Simulation summary

crystal & symmetry & system & method & remark & mean atomic volume [Å³/atom] & lab value \\
\hline
hexagonal UPt$_2$Sn & P6$_3$/mmc & ε$_{biax}$ = +1.6% in the (0001) plane & PBEsol & - & 21.3 & - \\
EuNiSnGe2 & I4mm & - & SevenNet-l3i5 (machine-learned potential) & - & 20.7 & - \\
cubic Rb$_2$AgBiBr$_6$ & Fm-3m & +2% axial strain in the [111] direction & PET-OMat-S (machine-learned potential) & - & 37.3 & - \\
rhombohedral MgZr$_2$Pt$_4$Zn & R-3m & R-3m-type order, 100% pairs of dissimilar atoms & SevenNet-0 (machine-learned potential) & - & 17.4 & - \\
cubic MgTaRh$_2$ & Fm-3m & - & PBEsol & - & 15.0 & - \\
fluorite-type germanium dioxide & - & - & LDA & - & 9.0 & GeO2 (P42/mnm): volume = 9.26 Å³/atom (diffraction) \\
cubic Fr$_2$KGaCl$_6$ & Fm-3m & - & SCAN & - & 30.8 & - \\
monoclinic Ru$_2$CuAl$_6$ & C2/c & -1% axial strain in the [010] direction & PBEsol & - & 16.3 & - \\
SrCa3Ir2Ag2N2 & Pmma & - & r²SCAN+SOC & - & 20.0 & - \\
monoclinic TaNb$_3$Pd$_2$Si$_4$ & Cm & - & r2SCAN & - & 15.2 & - \\
rhombohedral GaCuS$_2$ & R-3m & - & HSE06 & - & 19.4 & GaCuS2 (I-42d): volume = 18.75 Å³/atom (diffraction) \\
scheelite-type lead tungstate & I4$_1$/a & +1% axial strain in the [001] direction & HSE06 & - & 15.3 & unstrained PbWO4 (I41/a): volume = 14.91 Å³/atom (diffraction) \\
C2H6N10S2 & P-1 & at 3 GPa & PBEsol+D3(BJ) & - & 9.0 & - \\
BaTi2O5 & C2/m & - & MACE-MPA-0 (machine-learned potential) & - & 13.2 & volume = 12.68 Å³/atom (diffraction) \\
rhombohedral Sc$_2$InN & R-3m & - & r2SCAN & - & 17.2 & - \\
tetragonal Ti$_3$Mo$_4$ & I4/mmm & ε$_{biax}$ = +0.8% in the (001) plane & EAM (force field) & - & 16.4 & - \\
tetragonal Hg$_2$ZnSTe$_2$ & I-4m2 & - & r2SCAN & - & 29.9 & - \\
orthorhombic Mn$_4$CoGe & Cmmm & - & MACE-MPA-0 (machine-learned potential) & - & 11.2 & - \\
cubic TiNi$_4$Au & F-43m & - & optB88-vdW & - & 12.6 & - \\
trigonal Ca$_3$Ga$_3$Si$_2$SbO$_{14}$ & P321 & - & r2SCAN & - & 12.4 & - \\
tetragonal Zr$_2$FeIn & P4/mmm & - & r2SCAN & doubtful: it relaxed to a cell whose proportions differ from the given one's by over 8% & 19.5 & - \\
trigonal silicon carbide & P-3m1 & - & LDA & - & 10.5 & SiC (R3m): volume = 10.33 Å³/atom (diffraction) \\
C2H7N3S2 & P-1 & at 3 GPa & r²SCAN+rVV10 & - & 8.6 & - \\
tetragonal InAl$_4$As$_4$Sb & I-4m2 & ε$_{biax}$ = +1.6% in the (001) plane & MACE-MPA-0 (machine-learned potential) & - & 26.0 & - \\
orthorhombic zirconium silicate & Cmmm & - & PBEsol & - & 10.3 & ZrSiO4 (I41/amd): volume = 10.90 Å³/atom (diffraction) \\
tetragonal Ag$_2$AlGaSe$_4$ & I-4 & ε$_{biax}$ = +0.8% in the (001) plane & PBEsol & - & 24.3 & - \\
orthorhombic TiNb$_3$P$_4$ & Pmm2 & - & PET-OMat-S (machine-learned potential) & - & 15.3 & - \\
orthorhombic Ir$_3$RuO$_8$ & Immm & - & PBEsol & - & 10.5 & - \\
tetragonal vanadium phosphide & I4$_1$md & - & HSE06 & - & 12.8 & VP (P63/mmc): volume = 13.62 Å³/atom (diffraction) \\
MoPt5 & P-62m & - & EAM (force field) & - & 15.4 & - \\
scheelite-type BaWO4 & I41/a & -1.2% uniaxial strain along [001] & PET-OMAD-S (machine-learned potential) & - & 16.5 & - \\
cubic TaCo$_2$ & Fd-3m & ε$_{biax}$ = +0.75% in the (001) plane & EAM (force field) & - & 13.1 & unstrained TaCo2 (Fd-3m): volume = 12.59 Å³/atom (diffraction) \\